We ran HSE06 on C1 Cr1 Ta1 (P3m1) and found that its computed energy band gap is 0.0 eV.
When NbCo (P2/m) is calculated with HSE06, the computed energy band gap is 0.0 eV.
We ran HSE06 on Al6 Mo1 Nb1 (P4/mmm) and found that its computed energy band gap is 0.0 eV.
We ran r2SCAN+rVV10 on Hf1 K2 Pb1 Te4 (P2/m) (at 0.5 GPa) and found that its computed energy band gap is 0.5 eV.
When infinite-layer SrCuO2 (P4/mmm) (+0.8% biaxial strain in the (001) plane) is calculated with HSE06, the computed energy band gap is 0.0 eV. In the lab, SrCuO2 (Cmcm) shows an optical gap of 1.42 eV (roughly, for light polarised along the Cu–O chains, at 300 K, by optical absorption and photoreflectance, on a single crystal).
When As2 Ga5 P2 Sb1 (R3m) (on the lattice of In5P2As2Sb) is calculated with LDA, the computed energy band gap is 0.0 eV.
We ran r2SCAN+SOC on Ca2 N2 Sr1 (P-3m1) and found that its computed energy band gap is 2.1 eV.
We ran HSE06 on Ag3 Cl5 Fr2 (C2/m) (on the lattice of Fr2Na3Cl5) and found that its computed energy band gap is 3.6 eV.
When S1 Se2 Te1 Zn4 (R3m) is calculated with PBEsol, the computed energy band gap is 0.0 eV.
We ran LAK on Br6 Ge2 Pb1 (C2/m) and found that its computed energy band gap is 3.5 eV.
When S2 Se2 Te1 Zn5 (Imm2) is calculated with HSE06, the computed energy band gap is 2.1 eV.
We ran HSEsol on NaTlSe2S (Cm) and found that its computed energy band gap is 1.3 eV.
When SrSeO4 (I41/a) (-0.75% biaxial strain in the (001) plane) is calculated with HSE06, the computed energy band gap is 5.9 eV.
When Cd1 S4 Zn3 (P-43m) is calculated with HSE06, the computed energy band gap is 2.8 eV. As measured, Cd0.25Zn0.75S (alloy, P63mc) has a band gap of 3.2 eV (film, optical absorption).
We ran HSE12s+SOC on Cu2 Ti3 (I4/mmm) and found that its computed energy band gap is 0.0 eV.
We ran DD-RSH-CAM on ZrNiGe half-Heusler (+3% biaxial strain in the (001) plane) and found that its computed energy band gap is 0.2 eV.
We ran HSE06 on C1 Hf2 N2 V2 (Imm2) (on the lattice of Hf2Nb2CN2) and found that its computed energy band gap is 0.0 eV.
When As2 Ca1 S4 (R-3m) is calculated with HSE06+D3(BJ), the computed energy band gap is 1.7 eV.
We ran rSCAN on La2 O3 Y1 (P-3m1) (-1.2% biaxial strain in the (0001) plane) and found that its computed energy band gap is 0.0 eV.
When stannic oxide (C2/m) is calculated with HSE06, the computed energy band gap is 3.5 eV. Experiment gives SnO2 (rutile, P42/mnm) a band gap of 3.6 eV (single crystal).
We ran HSE06 on Mg2 N2 Sr1 (P-3m1) (+0.75% uniaxial strain along [1-100]) and found that its computed energy band gap is 2.9 eV.
We ran DD-RSH-CAM+SOC on Mg2 Pb2 S3 Se1 (R-3m) and found that its computed energy band gap is 0.5 eV.
When ZrCoZn (Cmcm) (-1.6% uniaxial strain along [001]) is calculated with HSE06, the computed energy band gap is 0.0 eV.
When C4 Cu1 Ga1 N3 P1 (R3m) is calculated with LDA, the computed energy band gap is 3.2 eV.